Calculated properties

trigonal ordered GaP0.5As0.5 (P3m1), external pressure of 3 GPa
functional: GGA-PBEsol
cell parameter a: 3.861 Å
lattice constant c: 6.374 Å
mass per unit volume: 4.951 g/cm³
mean NN distance: 2.353 Å
d_min(Ga–first shell): 2.336 Å
largest Ga–ligand distance in the first coordination shell: 2.424 Å

monoclinic SrC2N2S2 (C2/c), -0.8% [010] uniaxial strain
functional: GGA-PBEsol
strain energy E_s: 0.142 meV per atom
uniaxial stress (tension positive): -0.237 GPa

cubic TiIr (Pm-3m)
functional: r²SCAN
V/N: 15.0 Å^3/atom
observed: TiIr (P4/mmm): volume = 15.21 Å³/atom (diffraction)

tetragonal Al4CuRu (P4/mmm), +0.75% biaxial strain parallel to (110)
functional: GGA-PBEsol
electronic DOS in a window of about ±0.2 eV centered on the Fermi energy: 0.351 states/eV per atom
strain energy E_s: 1.084 meV per atom
mean in-plane stress (negative in compression): 1.509 GPa

trigonal Se (P3221), -1.6% biaxial strain parallel to (0001)
functional: PBEsol+D3
V/N: 23.2 Å^3/atom
observed: unstrained Se (P3121): volume = 26.10 Å³/atom (diffraction)

MgCdZnS3 (P3m1)
functional: GGA-PBE
V/N: 23.0 Å^3/atom

Co2PtPd (Cmmm)
functional: EAM (force field)
G_VRH: 66.37 GPa
modulus of elasticity (Hill average): 181.1 GPa
Poisson's ratio (Voigt–Reuss–Hill average): 0.365
speed of sound (longitudinal, polycrystalline): 4.815 km/s
polycrystalline transverse sound velocity: 2.222 km/s
Debye temperature from elastic constants: 317.3 K

In2GaN3 (Cc)
functional: GGA-PBEsol
ΔE vs. Imm2 order: -5.517 meV per atom

wurtzite AlN (P63mc)
functional: HSE
calculated lowest direct band-gap energy E_dir: 5.377 eV
observed: band gap = 6.2 eV (wurtzite, 298 K)

tetragonal BiMnNa (P4/nmm), -1.5% biaxial strain parallel to (110)
functional: r²SCAN
remark: doubtful: the result may have an error that comes from the set-up or the analysis
electron band mass: 1.05 m_0

trigonal ordered InSe0.75S0.25 (P3m1)
functional: HSE
calculated band-gap energy: 1.00 eV

hexagonal ReBeN2 (P63/mmc)
functional: GGA-PBEsol
mass per unit volume: 11.35 g/cm³
mean NN distance: 1.976 Å
cell parameter a: 2.730 Å
lattice constant c: 10.12 Å
avg. NN distance at the Re site (6 neighbors): 2.121 Å

trigonal ordered W0.5Mo0.5S0.5Te1.5 (P3m1), +2.4% [1-100] uniaxial strain
functional: rev-vdW-DF2
V/N: 24.4 Å^3/atom

trigonal Ga4N3P (P3m1)
functional: r2SCAN+rVV10
calculated band-gap energy: 0.00 eV

Pb2SSe, sheet, +4% uniaxial strain along a shortest lattice vector
functional: vdW-DF-cx
remark: doubtful
ionization energy: 4.40 eV

triclinic ordered Sb2Se0.5Te2.5 (P1)
functional: PBE+D3(BJ)
remark: doubtful: it relaxed to a cell whose proportions differ from the given one's by over 8%
formation enthalpy: -0.14 eV atom⁻¹

Al3PAs2 (Imm2)
functional: r²SCAN
hole effective mass m_h* harmonically averaged over directions: 0.301 m_0

Sc4InN5 (R-3m)
functional: SevenNet-0 (machine-learned potential)
V/N: 11.7 Å^3/atom

trigonal Ta2Mg4Se9 (P-3c1)
functional: GGA-PBEsol
electron band mass: 0.26 m_0

monoclinic Ti2Hf (C2/m), -2.4% [001] uniaxial strain
functional: r²SCAN
V/N: 18.8 Å^3/atom

orthorhombic HfSc2GeO7 (Cmc21), cell parameters taken from Sc2TiGeO7
functional: GGA-PBE
electron band mass: 2.96 m_0

rhombohedral In3ScO6 (R32), ordering with R32 symmetry, 38% of pairs unlike
functional: SevenNet-l3i5+D3(BJ) (machine-learned potential)
formation enthalpy: -2.12 eV atom⁻¹

tetragonal Pd6TaSc (P4/mmm), +4.5% uniaxial deformation along [001], cell otherwise fixed
functional: PW91
remark: doubtful
electronic DOS in a window of about ±0.2 eV centered on the Fermi energy: 0.253 states/eV per atom

rhombohedral Sn2ZrAg2Sr (R3m), +0.8% biaxial strain parallel to (0001)
functional: MACE-MPA-0 (machine-learned potential)
strain energy E_s: 1.002 meV per atom
mean in-plane stress (negative in compression): 0.765 GPa